DFT results

| Formula | Space group | Case | Method | Remark | Result | experiment |
|---|---|---|---|---|---|---|
| GaAs (gallium arsenide) | F-43m | on the lattice of GaP | PBE | doubtful | mean electronic relative permittivity 12.38; long-wavelength refractive index (mean over directions) 3.518 | unstrained GaAs (F-43m): refractive index = 3.5; unstrained GaAs (cubic, F-43m): electronic permittivity = 10.9 |
| Li₂HgSiTe₄ | I-42m | - | PBEsol | doubtful | mean electronic relative permittivity 9.000; long-wavelength refractive index (mean over directions) 3.000 | - |
| MgZnO2 | R-3m | +1% uniaxial strain along [0001] | LDA | - | mean electronic relative permittivity 4.176; long-wavelength refractive index (mean over directions) 2.044; birefringence (extraordinary less ordinary index) -0.030 | - |
| RbBr (rubidium bromide) | Fm-3m | on the lattice of KBr | PBE | - | mean electronic relative permittivity 2.632; long-wavelength refractive index (mean over directions) 1.622; birefringence (extraordinary less ordinary index) 0.000 | unstrained RbBr (Fm-3m): refractive index = 1.553 (powder, at 589 nm, grain immersion in white light); unstrained RbBr (NaCl type, Fm-3m): electronic permittivity = 2.34 |
| Mg2CdZn3O6 | Cm | -2.25% uniaxial strain along [001], other dimensions held | r2SCAN+D3(BJ) | - | mean electronic relative permittivity 3.856; long-wavelength refractive index (mean over directions) 1.964 | - |
| TiSiC₂ | P3m1 | - | r2SCAN | - | mean electronic relative permittivity 11.26; long-wavelength refractive index (mean over directions) 3.355 | - |
| zincblende aluminum phosphide | F-43m | - | PBE | - | mean electronic relative permittivity 8.147; long-wavelength refractive index (mean over directions) 2.854; birefringence (extraordinary less ordinary index) 0.000 | electronic permittivity = 7.5 (300 K), refractive index = 3 (zincblende, 300 K) |
| zinc-blende CdS | F-43m | +1.5% biaxial strain in the (110) plane, other dimensions held | PBEsol | doubtful | mean electronic relative permittivity 6.567; long-wavelength refractive index (mean over directions) 2.562 | unstrained CdS (hawleyite, F-43m): refractive index = 2.5 (at 589 nm); unstrained CdS (zincblende, F-43m): electronic permittivity = 5.27 |